Simulation summary

1. Ge$_{0.929}$Hf$_{0.071}$O$_{2}$ (P4$_{2}$/mnm, no. 136), random solid solution: HSE calculated electronic band gap E$_{g}$ with SOC included 3.75 eV, calculated band-gap bowing 1.88 eV
2. Zn$_{0.625}$Cd$_{0.375}$Te (P6$_{3}$mc, no. 186), random solid solution: HSE calculated electronic band gap E$_{g}$ with SOC included 1.72 eV, calculated band-gap bowing 0.35 eV
3. monoclinic Ti$_{2}$Hf$_{2}$C$_{3}$ (C2/m, no. 12): r²SCAN calculated electronic band gap E$_{g}$ with SOC included 0.00 eV
4. tetragonal ZrGeTe (P4/nmm, no. 129): r²SCAN calculated electronic band gap E$_{g}$ with SOC included 0.00 eV [lab value: band gap 0 eV (tetragonal ZrSiS-type (PbFCl-type), metallic, no gap)]
5. Sr$_{4}$Hf$_{1.143}$Ti$_{1.857}$O$_{10}$ (I4/mmm, no. 139), random solid solution: HSE calculated electronic band gap E$_{g}$ with SOC included 3.77 eV, calculated direct gap E$_{g}$^dir 4.06 eV, calculated band-gap bowing 1.33 eV
6. Zn$_{0.891}$Cd$_{0.109}$S (F$\bar{4}$3m, no. 216), random solid solution: HSE calculated electronic band gap E$_{g}$ with SOC included 3.14 eV, calculated band-gap bowing 0.75 eV
7. hexagonal FeY$_{6}$Sb$_{2}$ (P$\bar{6}$2m, no. 189): r2SCAN+rVV10 calculated electronic band gap E$_{g}$ with SOC included 0.00 eV
8. LiNb0.875Ta0.125O3 (R3c), random alloy: HSE calculated electronic band gap E$_{g}$ with SOC included 5.00 eV, calculated direct gap E$_{g}$^dir 5.10 eV, calculated band-gap bowing 0.54 eV
9. MoS$_{1.771}$Se$_{0.229}$ (R3m, no. 160), random solid solution: HSE calculated electronic band gap E$_{g}$ with SOC included 1.43 eV, calculated minimum of E$_{c}$(k) − E$_{v}$(k) over the k-points evaluated 2.11 eV, calculated band-gap bowing -0.08 eV
10. Sc0.923Al0.077N (Fm-3m), random alloy: HSE calculated electronic band gap E$_{g}$ with SOC included 1.05 eV, calculated minimum of E$_{c}$(k) − E$_{v}$(k) over the k-points evaluated 2.21 eV, calculated band-gap bowing 3.58 eV
11. Sr$_{2}$Mg$_{0.75}$Ca$_{0.25}$WO$_{6}$ (I4/m, no. 87), random solid solution: HSE (remark: The cell didn't keep the structure that is given, since the atoms of one kind of site moved 0.30 Å together, so its values are those of a distorted form) calculated electronic band gap E$_{g}$ with SOC included 4.51 eV, calculated direct gap E$_{g}$^dir 4.57 eV
12. SrGa$_{0.4}$Al$_{3.6}$O$_{7}$ (C2/c, no. 15), random solid solution: HSE calculated electronic band gap E$_{g}$ with SOC included 5.40 eV, calculated band-gap bowing 0.31 eV
13. YV$_{0.5}$As$_{0.5}$O$_{4}$ (I4$_{1}$/amd, no. 141), random solid solution: HSE calculated electronic band gap E$_{g}$ with SOC included 4.99 eV, calculated band-gap bowing 1.24 eV
14. Sc1.5In0.5Ge2O7 (C2/m), random alloy: HSE calculated electronic band gap E$_{g}$ with SOC included 5.31 eV, calculated band-gap bowing 2.28 eV
15. Al$_{0.923}$B$_{0.077}$As (F$\bar{4}$3m, no. 216), random solid solution: HSE calculated electronic band gap E$_{g}$ with SOC included 1.91 eV, calculated band-gap bowing 1.27 eV
16. La$_{0.5}$Y$_{0.5}$VO$_{4}$ (I4$_{1}$/amd, no. 141), random solid solution: HSE calculated electronic band gap E$_{g}$ with SOC included 4.52 eV, calculated band-gap bowing 0.13 eV